Compound, Symmetry, Functional, Remark, Result, experiment
NaCl-type LiI (100) on top of hexagonal perovskite Ba₅Ta₄O₁₅ (0001), -, r²SCAN+rVV10, -, interface separation energy 0.589 J/m²; shortest interfacial contact distance 1.88 Å; dipole-induced potential shift at the interface 1.44 eV, -
InSe (0001) (P6₃/mmc) on top of rhombohedral Al₂O₃ (0001), -, r²SCAN+rVV10, -, interface separation energy 0.371 J/m²; shortest interfacial contact distance 2.79 Å; dipole-induced potential shift at the interface -0.295 eV, -
Ti2Si, P6222, DFT-r2SCAN, -, bulk elastic modulus 145 GPa, -
"hexagonal GaN (112̄0) on top of hexagonal ZnO (112̄0), lattice match 2", -, r²SCAN+rVV10 with HSE06 band edges, -, hole barrier from the film into the substrate 0.700 eV; electron barrier from the substrate into the film 1.38 eV, "the interface of GaN with ZnO: valence band offset 0.8 eV (GaN's edge is the higher, film, ZnO grown by plasma-enhanced MBE, XPS/UPS), conduction band offset 0.8 eV (GaN's edge is the higher, film, ZnO grown by plasma-enhanced MBE, XPS/UPS)"
WC-type NbN, -, DFT-r2SCAN, -, bulk elastic modulus 332 GPa, "NbN (hexagonal epsilon-NbN, P63/mmc): bulk modulus 373.3 GPa (ceramic, 300 K, ultrasonic interferometry)"
tetragonal Si₃Ge (112) [diamond structure (110)] on top of wurtzite-derived Zn₂PN₃ (100), -, r²SCAN+rVV10 with HSE06 band edges, -, hole barrier from the film into the substrate 2.27 eV; electron barrier from the substrate into the film -1.12 eV, -
1L SnSe contacted by Sb (0001), -, r²SCAN+rVV10 with HSE06 band edges, "this method failed a lab check: a barrier's change between two contacts, against spectra", barrier height ΦBn 0.823 eV; barrier height ΦBp 0.722 eV, -
cubic CeO₂ (110) on top of cubic CdTe (110), -, r²SCAN+rVV10, -, interface separation energy 0.438 J/m²; shortest interfacial contact distance 2.23 Å; dipole-induced potential shift at the interface -1.54 eV, -